{"formula": "rhombohedral Ca3GeN3", "sg": "R-3", "xc": "HSE", "average volume per atom [Å³/atom]": 16.1}
{"formula": "monoclinic Ag3TeI", "sg": "Cc", "xc": "r²SCAN+rVV10", "average volume per atom [Å³/atom]": 26.4}
{"formula": "rhombohedral intermetallic La3Pd2Al7", "sg": "R-3m", "xc": "GGA-PBEsol", "average volume per atom [Å³/atom]": 20.0}
{"formula": "cubic intermetallic LuCuZnAl", "sg": "F-43m", "xc": "r²SCAN", "average volume per atom [Å³/atom]": 16.3}
{"formula": "tetragonal intermetallic CsIn3Bi", "sg": "P4/nmm", "xc": "r²SCAN+rVV10", "average volume per atom [Å³/atom]": 34.0}
{"formula": "hexagonal magnesium aluminum boride (Mg3Al2B2)", "sg": "P-6m2", "xc": "r²SCAN", "average volume per atom [Å³/atom]": 15.1}
{"formula": "orthorhombic GeBrF", "sg": "P212121", "xc": "r²SCAN+rVV10", "average volume per atom [Å³/atom]": 22.8}
{"formula": "tetragonal potassium chloroplatinite", "sg": "P4/mmm", "xc": "r²SCAN", "average volume per atom [Å³/atom]": 29.1, "experiment": "volume = 29.23 Å³/atom (diffraction)"}
{"formula": "tetragonal cesium tetrabromopalladate(II)", "sg": "P4/mmm", "xc": "r²SCAN+rVV10", "average volume per atom [Å³/atom]": 40.7}
{"formula": "antifluorite lithium sulphide", "sg": "Fm-3m", "xc": "r²SCAN", "average volume per atom [Å³/atom]": 15.4, "experiment": "volume = 15.62 Å³/atom (diffraction)"}
{"formula": "trigonal intermetallic SrAg3Bi2", "sg": "P-3m1", "xc": "r²SCAN", "average volume per atom [Å³/atom]": 26.3}
{"formula": "rhombohedral Ga5Si11As4", "sg": "R3m", "xc": "r²SCAN", "average volume per atom [Å³/atom]": 21.3}